Formula	Symmetry	System	experiment	Functional	Calculated band gap [eV]
CsCl-type cobalt aluminide	-	-	band gap = 0 eV (metallic, no gap)	PBE+SOC	0.00
antifluorite Li2S	Fm-3m	-	-	GW (G₀W₀@PBE)	5.10
HgCdSeTe	Pmm2	keeping the HgZnSeTe lattice	-	PBE	0.00
antifluorite potassium oxide	-	-	-	HSE06	3.20
CsAu3S2	P-3m1	-	-	PBE0	3.30
MgZnSe2	P3m1	-	-	PBEsol	1.57
NaAg2	Fd-3m	(001) in-plane biaxial strain of +1.5%	unstrained NaAg2 (Fd-3m): band gap = 0 eV (a metal, no gap)	PBEsol	0.00
Nb	Im-3m	at 20 GPa	Nb (Im-3m) at ambient pressure: band gap = 0 eV (a metal, no gap)	r2SCAN	0.00
B2PSb	R3m	-	-	r²SCAN+D4	0.50
Ti2AlN MAX phase	-	10 GPa	Ti2AlN (MAX phase, P63/mmc) at ambient pressure: band gap = 0 eV (a metal, no gap)	PBEsol	0.00
niobium iron antimonide half-Heusler	-	12 GPa	NbFeSb (F-43m) at ambient pressure: band gap = 0.51 eV (at an unstated temperature, from high-temperature transport measurements)	HSE06	1.23
wurtzite boron nitride	-	5 GPa	BN (phase not stated) at ambient pressure: band gap = 6.0 eV (indirect)	r2SCAN	5.70
zinc blende cadmium telluride	-	(111) in-plane biaxial strain of +0.75%	unstrained CdTe (F-43m): band gap = 1.45 eV (bulk)	HSE06	1.36
Sr2ZnN2	I4/mmm	-	-	HSE06@PBE	1.75
B3 beryllium sulfide	-	-	band gap = 5.5 eV	HSE06@PBE	4.07
calcium bromide (CaBr2)	Pnnm	keeping the CaCl2 lattice	-	PBE0@PBE	6.54